Simulation summary

SCAN+rVV10 run on FeCoSi (space group Pnma), Ga_Si, 25% Ga finished: density of states within about 0.4 eV of the Fermi energy = 0.626 states/eV per atom, near-EF spin polarization = -43.10 %, cell spin magnetic moment = 12.7 μ_B, largest single-site spin moment (m_max) = 2.629 μ_B
DFT (r2SCAN) run on LiNi2P2 (space group I4/mmm) finished: a-axis lattice constant = 3.736 Å, lattice parameter c = 9.130 Å [experimental value: a = 3.764, c = 9.202 Å (diffraction)]
DFT (PBEsol) run on Pd2In3 (space group P-3m1), Sn_Pd, 25% Sn finished: density of states within about 0.4 eV of the Fermi energy = 0.428 states/eV per atom
EV93 run on Sr3V2O8 (space group R-3m), H_O (2-fold site), 1 in 16 finished: cell spin magnetic moment = 1.002 μ_B, largest single-site spin moment (m_max) = 0.834 μ_B
LDA+U run on MgCu2O3 (space group Pmmn) finished: density of states within about 0.4 eV of the Fermi energy = 0.345 states/eV per atom
hybrid DFT (HSE06) run on Si8Ge5Sn3 (space group P1), V_Si× (site 6 of 8), 32-atom cell, from the pure elements (remark: doubtful: it includes the strain energy of another functional's geometry) finished: defect formation energy = 1.45 eV
PBEsol+D3 run on Cs4AgAuBi2 (space group C2/m) finished: V/N = 39.4 Å³/atom
DFT (PBEsol) run on Mn2V2Cr3Ru (space group Pmmm) (remark: doubtful: the cell and its end members may not have kept one structure) finished: mixing enthalpy with respect to Pmmm V4Cr3Ru and Pmmm Mn4Cr3Ru = -11.94 meV atom⁻¹
hybrid DFT (HSE06) run on Pt2AuSn4, (0001) film, about 9 Å thick (on the ordered crystal's own axes), with Ge for the outermost Sn finished: E_vac − EF = 4.49 eV
DFT-LDA run on Sc4Ge3 (space group I-43d), In substituting for Ge, 1 in 12 (remark: doubtful: the average over energy may be far from the value at the Fermi level itself, and can even change the other way) finished: density of states within about 0.4 eV of the Fermi energy = 0.501 states/eV per atom
DFT (PBEsol) run on Bi4Ta2O11 (space group P-1), P_O (site 4 of 11), 1 in 22 finished: substitution energy = 5.42 eV
DFT-LDA run on Ni3Ti-type TiPt3, Sb_Pt (site 1 of 2), 1 in 24 (remark: doubtful: it includes the strain energy of another functional's geometry) finished: substitution energy = 2.13 eV
PBEsol+DMFT run on CoPd, (0001) film, about 8 Å thick ({111} on the underlying cubic axes), with Ru for the outermost Pd finished: maximum long-time d-shell magnetic moment in the paramagnetic phase = 0.673 μ_B, largest instantaneous d-electron local moment = 1.631 μ_B, quasiparticle mass renormalization = 1.735
PET-OMat-S (machine-learned potential) run on PdAu2 (space group R-3m) finished: V/N = 17.0 Å³/atom
DFT (r2SCAN) run on Ag4Hg2Sn2SOTe6 (space group Cm) finished: mean S–neighbor distance (4 nearest neighbors) = 2.571 Å, mean O–neighbor distance (4 nearest neighbors) = 2.509 Å
DFT (r2SCAN) run on Nb3V2Ru3 (space group Amm2) finished: density of states within about 0.4 eV of the Fermi energy = 0.862 states/eV per atom, mixing enthalpy with respect to Cmmm V5Ru3 and Cmmm Nb5Ru3 = 32.88 meV atom⁻¹
MACE-MPA-0 (machine-learned potential) run on Mn4Fe4PdPtNi2 (space group Cm) finished: B0 = 128 GPa
hybrid DFT (HSE06) run on Pb2HgS3 (space group C2/m), (100) face, 18.0 Å film finished: electron affinity χ = 3.54 eV
DFT (r2SCAN) run on Ru2IrCo4 (space group R3m), (11-20) face, 3.9 Å film (remark: doubtful) finished: surface energy = 2.62 J/m²
DFT (r2SCAN) run on NiCu5In2 (space group P4/mmm), O_i×, 32-atom cell finished: greatest distance moved by any host atom = 0.256 Å
sX-LDA run on wurtzite-stannite MgCu2SiS4 finished: theoretical largest energy gap near the Fermi level = 3.012 eV, theoretical E_gap (HOMO-LUMO) = 3.012 eV [experimental value: band gap 3.2 eV (powder, UV/Vis/NIR diffuse reflectance)]
SOGGA run on SrMg2Rh (space group Cmcm), (001) face, 12.0 Å film finished: E_vac − EF = 3.27 eV
hybrid DFT (HSE06) run on InBiTe (space group Pnma) finished: theoretical band gap = 1.01 eV
PET-OMat-S (machine-learned potential) run on Ti3Rh2Pt2 (space group C2/m), (001) face, 6.3 Å film finished: surface energy = 1.86 J/m²